DFT results

Crystal  Space group  Case  Functional  Result  observed
PbAs2Te4  C2/m, No. 12  -  HSE  calculated band-gap energy 0.86 eV  -
copper americium oxide CuAmO2  R-3m, No. 166  -  r²SCAN+U  rigidity modulus 29 GPa; Young's modulus 79 GPa  -
pseudobrookite-type Ti3O5  -  -  r²SCAN  E_f -3.23 eV atom⁻¹  Ti3O5 (β): formation enthalpy = -3.17 eV/atom (298 K)
magnesium nickel oxide MgNi3O7  R-3, No. 148  temperature: 300  HSE  lattice part of the thermal conductivity parallel to c at 300 K (Boltzmann transport theory, HSE06 hybrid DFT) 10.45 W/(m·K)  -
Pb3Cd2O8  P63mc  -  r²SCANh  atomic volume 14.7 Å³ per atom  -
Be2GeS4  I-4  -  r²SCAN  r2SCAN electronic dielectric constant 5.62  -
AgBi4Cu3O4Se4  P-42m, No. 111  -  r²SCAN+rVV10  net magnetization 0.00 Bohr magnetons per atom  -
strontium iridium arsenide SrIr2As2  I4/mmm, No. 139  -  r²SCAN  rigidity modulus 30 GPa; Young's modulus 83 GPa  -
mercury zinc gold oxide Hg3ZnAu8O16  C2, No. 5  -  r²SCAN+rVV10  net magnetization 0.00 Bohr magnetons per atom  -
LiSr2Ac3Al2Ta2O15  R-3c, No. 167  -  r²SCAN  net magnetization 0.00 Bohr magnetons per atom  -
gold sulfide AuS  P21/c, No. 14  temperature: 300  r²SCAN+rVV10  κph ∥ c (300 K, BTE, r2SCAN) 11.78 W/(m·K)  -
Cu3Sn intermetallic  P63/mmc, No. 194  -  r²SCAN, at 300 K with vibrations  mean atomic volume at T = 300 K (r²SCAN, lattice vibrations included) 14.30 Å³ per atom  Cu3Sn (Cmcm): volume = 14.28 Å³/atom (293 K, diffraction)